Simulation summary

## LaCrGe3 (P63/mmc), +1.5% biaxial strain in the (10-10) plane
GGA-PBEsol results
magnetic moment: 0.25 μB/atom
measured: unstrained LaCrGe3 (hexagonal, P63/mmc): saturation moment per atom 0.25 μB

## ordered Ba0.5Sr0.5RuO3 (Imm2), at 5 gigapascals
rev-vdW-DF2 results
magnetic moment: 0.33 μB/atom

## Fe2SiP (Pmc2_1), AFM stacking of FM (100) layers
r²SCAN results
magnetic moment: 0.05 μB/atom

## NiAg (P4/mmm), uniaxial [001] strain of -2.4%
LDA (VWN) results
magnetic moment: 0.13 μB/atom